Compound  Symmetry  System  experiment  Method  Remark  Result
NbW4  No. 12  -  -  PET-MAD-S 1.6 (machine-learned potential)  -  formation energy 0.0 eV atom⁻¹
Ge5Si3Sn2  No. 160  -  -  PET-OMat-S (machine-learned potential)  without LO-TO splitting  maximum zone-center phonon frequency (no LO-TO splitting) 380 cm^-1
EuFe4Sn2  Pnnm  -  -  PBE+U  -  total magnetic moment per atom 0.3 μB per atom
SnZn3Se4  P4/mmm  -  -  PBE  doubtful  density of electronic states g(E) within roughly 0.2 eV on either side of the Fermi level 0.211 states/eV per atom
8H-CSi  -  +1.5% biaxial strain parallel to (10-10)  unstrained CSi (cubic, F-43m): smallest direct gap 6.0 eV (300 K)  PBEsol  -  calculated smallest valence-to-conduction band gap at the same k-point 2.700 eV
Zr  Ibam  -  Zr (Im-3m): volume 23.72 Å³/atom (diffraction)  MACE-MPA-0 (machine-learned potential)  -  mean atomic volume 23 Å^3/atom
SnSiO4  Cmmm  -1.5% biaxial strain in the (100) plane  -  PBE  -  calculated smallest valence-to-conduction band gap at the same k-point 2.380 eV
Pb7S4Se3  No. 166  uniaxial [11-20] strain of -1%  -  PBE  -  calculated VBM–CBM gap 0.4 eV
Ge3Sn  No. 186  uniaxial [0001] strain of -1.5%  -  PBE  -  density of electronic states g(E) within roughly 0.2 eV on either side of the Fermi level 0.057 states/eV per atom; strain energy per atom 2.148 meV atom⁻¹; uniaxial stress (+ tensile, − compressive) -1.662 GPa
Pb2STe  C2/m  C2/m order  -  PBEsol  -  formation energy -0.4 eV atom⁻¹
SnGeSiO6  Cc  -  -  PBE  -  formation energy -2.0 eV atom⁻¹
Bi2STe2  No. 166  +1.6% biaxial strain parallel to (0001)  -  PBE+D3(BJ)  -  strain energy per atom 3.284 meV atom⁻¹; mean biaxial stress (tension positive) 1.118 GPa